First-principles data

revPBE gives Hf2 S4 Te2 Zr1 (space group C2/m) a computed band gap of 0.39 eV.
HSEsol gives SnC (space group P63mc) a computed band gap of 1.77 eV.
WC predicts that Al1 As4 Ga5 Sb2 (space group P1) has a computed band gap of 0.23 eV.
r²SCAN predicts that a (110)-oriented slab of O2 W1 (≈10 Å thick, O → Se substitution at the outermost O sites) has a computed band gap of 0.00 eV.
PBE+rVV10L gives VWSi4 (space group Cmmm) a computed band gap of 0.00 eV.
In experiments on Si0.5Ge0.5 (alloy, amorphous), the optical gap is 1.45 eV (film, hydrogenated a-Si,Ge:H, about 50 at.% Ge, glow discharge, Tauc plot). PW91 predicts that wurtzite SiGe (space group P6_3mc) has a computed band gap of 0.38 eV.
Experimentally, Bi1 Nb1 O4 (phase not stated) has a band gap of 3.5 eV. HSE06@PBE gives Bi1 Nb1 O4 (space group P2/c) a computed band gap of 3.77 eV.
PBE0@PBE gives a 2D form of Ga1 In1 Se2 (space group R3m) (1L) a computed band gap of 3.02 eV.
PBEsol+D3 gives the (11-20) facet of As1 Ga2 N1 (space group R3m) (d_slab = 7.3 Å) a computed band gap of 0.50 eV.
GW (G0W0@PBE) gives As1 S1 Se2 Tl3 (space group Cm) a computed band gap of 1.23 eV.
Experiment gives bulk ZrSiO4 (phase not stated) a band gap of 6.5 eV (approximate). HSE06@PBE predicts that the (001) facet of reidite (ZrSiO4) (d_slab = 5.2 Å) has a computed band gap of 6.29 eV.
In the lab, Ge1 Se2 (amorphous) shows an optical gap of 2.2 eV (optical absorption). RPBE+SOC predicts that Ge1 Se2 (space group P-3m1) has a computed band gap of 0.00 eV.
When bulk Ti (P63/mmc) is measured, the band gap is 0 eV (a metal, no gap). GGA-PBE gives the (10-10) facet of hexagonal close-packed Ti (d_slab = 12.7 Å) a computed band gap of 0.00 eV.
r²SCAN predicts that Ca1 F4 Sr1 (space group P4/mmm) has a computed band gap of 7.60 eV.
HSE06@PBE gives Ba1 Hf2 O6 Sr1 (space group Imm2) a computed band gap of 5.72 eV.
Measurements on bulk MgSiO3 (enstatite, Pbca) find a band gap of 8.8 eV (300 K, normal-incidence specular reflectance). GGA-PBE gives the (0001) surface of akimotoite (MgSiO3) (space group R-3) (13.7 Å film) a computed band gap of 4.00 eV.
In the lab, GaTe0.5Se0.5 (alloy, monoclinic, C2/m) shows a band gap of 1.8 eV (nanostructure, photoluminescence). LDA gives a sheet of Ga2TeSe (space group R3m) (3 layers) a computed band gap of 0.49 eV.
HSE predicts that Cd5 Hg1 S3 Se2 Te1 (space group Pm) has a computed band gap of 0.92 eV.
LDA gives a (010) film of NbMn (about 11 Å thick ({110} on the underlying cubic axes), with Fe for the outermost Mn) a computed band gap of 0.00 eV.
HSE gives the (11-20) facet of Ba1 C1 Cd2 Te1 (space group P3m1) (d_slab = 8.8 Å) a computed band gap of 1.20 eV.
PBE0@PBE gives the (11-20) facet of Be1 Cd1 Se1 Te1 (space group P3m1) (d_slab = 10.4 Å) a computed band gap of 3.09 eV.
WC predicts that the (010) facet of Mo2 Nb1 W1 (space group Cmm2) (d_slab = 9.1 Å) has a computed band gap of 0.00 eV.
When O2 Si1 (α-quartz, P3121) is measured, the band gap is 8.9 eV. PBE+D3(BJ) predicts that O2 Si1 (space group Cc) has a computed band gap of 5.57 eV.
HSE predicts that Nb2W2S3Se4Te (space group Cm) has a computed band gap of 0.00 eV.